{"compound": "Hf2CN4", "space_group": "P-3m1, no. 164", "system": "ε_biax = +3% in the (0001) plane", "method": "HSE06+BSE", "lowest direct exciton binding energy [eV]": 0.350, "RI at 589 nm (incl. excitons)": 2.541}
{"compound": "C3H5N3O4", "space_group": "Cc", "system": "at 6 GPa", "method": "HSE06+D3(BJ)", "calculated E_gap [eV]": 4.6}
{"compound": "NiNb3O8", "space_group": "Cm, no. 8", "method": "HSE06", "volume per atom [Å3/atom]": 13}
{"compound": "GaCo3", "space_group": "Pm-3m, no. 221", "system": "ε_biax = -2% in the (001) plane", "method": "PBEsol", "crystal density [g/cm³]": 9.352, "nearest-neighbor distance averaged over all atoms [angstrom]": 2.449, "distance from gallium to the closest atom in its first coordination shell [angstrom]": 2.449, "largest Ga–ligand distance in the first coordination shell [angstrom]": 2.516, "strain perpendicular to the (001) plane [%]": 3.264}
{"compound": "Bi2Se2Te", "space_group": "R3m, no. 160", "method": "HISS+SOC", "calculated smallest valence-to-conduction band gap at the same k-point [eV]": 0.203, "lab value": "Bi2Se2Te (alloy, R-3m): band gap = 0.25 eV (ARPES at 10-80 K)"}
{"compound": "In3Pt2Co", "space_group": "P-3m1, no. 164", "method": "PBEsol+SOC", "near-Fermi-level density of states (DOS, window half-width ≈ 0.2 eV) [states/eV per atom]": 0.609, "maximum site-projected spin moment [μ_B]": 1.094, "maximum absolute site-resolved orbital moment m_orb [μ_B]": 0.094}
{"compound": "barium titanate (BaTiO3)", "space_group": "Amm2, no. 38", "system": "sheared by +3.6% between the [001] and [010] axes", "method": "rigid-ion Morse (force field)", "remark": "doubtful", "strain energy [meV atom⁻¹]": 2.523, "shearing stress [GPa]": 1.757}
{"compound": "ScPdNS", "space_group": "P4/mmm", "method": "LDA", "near-Fermi-level density of states (DOS, window half-width ≈ 0.2 eV) [states/eV per atom]": 0.250, "average band velocity magnitude at E_F [10⁵ m/s]": 8.635}
{"compound": "Nb2CaS6", "space_group": "C2/m, no. 12", "system": "-3% uniaxial strain parallel to [100]", "method": "PET-OMat-S (machine-learned potential)", "volume per atom [Å3/atom]": 25}
{"compound": "CuIrAl10", "space_group": "Pmmm", "method": "v2-sregTM", "near-Fermi-level density of states (DOS, window half-width ≈ 0.4 eV) [states/eV per atom]": 0.333}
{"compound": "γ-titanium aluminide", "space_group": "P4/mmm, no. 123", "method": "MACE-MPA-0 (machine-learned potential)", "remark": "without LO-TO splitting", "highest optical phonon frequency at Γ [cm⁻¹]": 273}
{"compound": "MoNi4", "space_group": "R-3m", "method": "PBEsol", "volume per atom [Å3/atom]": 12, "lab value": "MoNi4 (I4/m): volume = 11.66 Å³/atom (diffraction)"}